DFT results

HSE06@PBE predicts that Al$_{2}$O$_{3}$ in R-3 has a calculated widest gap in the density of states around E$_{F}$ of 8.006 eV and a calculated ε(lowest unoccupied) − ε(highest occupied) of 8.006 eV. As measured, Al2O3 (α (sapphire), R-3c) has a band gap of 8.8 eV. GGA-PBEsol predicts that a sheet of Ti3S5Se has an average DOS within approximately ±0.4 eV of the Fermi level of 0.206 states/eV per atom. MACE-MPA-0 (machine-learned potential) gives Be$_{3}$Zn$_{3}$Se$_{3}$Te$_{2}$S in P31m an atomic volume of 21.8 Å3/atom. r2SCAN+D3(BJ) gives Ga$_{2}$SeS in R3m (remark: doubtful: it includes the strain energy of another functional's geometry) a ΔE$_{f}$ of -0.74 eV per atom. PET-OMat-S (machine-learned potential) gives rock-salt TbN (001) (4.9 Å film) a surface energy σ of 0.89 J/m2. GGA-PBEsol gives V$_{2}$N$_{3}$ in P-3m1 an average DOS within approximately ±0.4 eV of the Fermi level of 0.462 states/eV per atom. GGA-PBEsol predicts that WMoN in I-4m2 has a ΔE$_{f}$ of -0.34 eV per atom. rSCAN predicts that Pt2GeSi in Pmn21 has an average DOS within approximately ±0.4 eV of the Fermi level of 0.231 states/eV per atom. LDA predicts that Ga$_{4}$As$_{3}$P in P-43m has an atomic volume of 21.8 Å3/atom. MACE-MPA-0 (machine-learned potential) predicts that SiGeN2O in P21 has an arithmetic mean of the Voigt and Reuss shear moduli of 69.01 GPa, a Young's modulus (Voigt–Reuss–Hill average) of 165.6 GPa, a formation energy referenced to the Cmc21 phases of Si$_{2}$N$_{2}$O and Ge$_{2}$N$_{2}$O of 0.818 meV/atom, a ν$_{H}$ of 0.199, a longitudinal wave velocity of the polycrystalline aggregate of 7.113 km s⁻¹ and a v$_{t}$ (polycrystal) of 4.359 km s⁻¹. r²SCAN predicts that B substituting for N (site 1 of 2) in Ti5C2N3 in C2/m (11.1% B) has a lattice parameter a of 10.05 angstrom, a b lattice parameter of 3.030 angstrom, a c-axis length of 7.425 angstrom, a ⟨d$_{NN}$⟩ (dopant site, 6-fold coordination) of 2.165 angstrom and a change in average atomic volume of 1.165 %. PET-OMat-S (machine-learned potential) predicts that Sc$_{3}$GaIn$_{2}$N$_{6}$ in Pm has a ΔE$_{f}$ of -0.85 eV per atom. LDA gives the (001) surface of rutile VO2 in P42/mnm (8.2 Å film) a surface energy σ of 1.50 J/m2. PBE+D3(BJ) gives Ga$_{4}$Se$_{3}$Te$_{3}$ in Cm an atomic volume of 24.4 Å3/atom. GGA-PBE predicts that Ti$_{3}$Pt$_{3}$GeSi$_{2}$ in P-62m has a ΔE$_{f}$ of -0.88 eV per atom. GGA-PBE gives WMoTe$_{4}$ in Cm (remark: doubtful) a CBM effective mass of 0.53 m0. r²SCAN predicts that β-Sn$_{3}$N$_{4}$ in P6$_{3}$/m has a bulk modulus of 126 GPa. When Sn3N4 (Fd-3m) is measured, the bulk modulus is 158 GPa (powder, high-pressure X-ray diffraction in argon). r2SCAN+D3(BJ) predicts that GaAl$_{2}$ (100) in C2/m (7.0 Å film) (remark: doubtful) has an average DOS within approximately ±0.2 eV of the Fermi level of 0.353 states/eV per atom. PET-OMat-S (machine-learned potential) gives Ni$_{6}$CuAg$_{2}$In$_{3}$ in P-6m2 a Debye temperature from elastic constants of 273.1 K. GGA-PBE predicts that TiSi in Cmmm has an average DOS within approximately ±0.4 eV of the Fermi level of 0.621 states/eV per atom. MACE-MPA-0 (machine-learned potential) gives GeSiO$_{4}$ (001) in P2$_{1}$/c (9.4 Å film) a surface energy σ of 1.54 J/m2. r²SCAN predicts that Bi2O2Se in I4/mmm has an atomic volume of 18.7 Å3/atom. Experiment gives it a volume of 18.49 Å³/atom (diffraction). GGA-PBE gives Si substituting for P (4-fold site) in InBP2 in R3m (1 in 14) an average DOS within approximately ±0.4 eV of the Fermi level of 0.181 states/eV per atom. CHGNet 0.3.0 (machine-learned potential) predicts that MnBi (11-20) in P6$_{3}$/mmc (8.3 Å film) has a surface energy σ of 0.47 J/m2.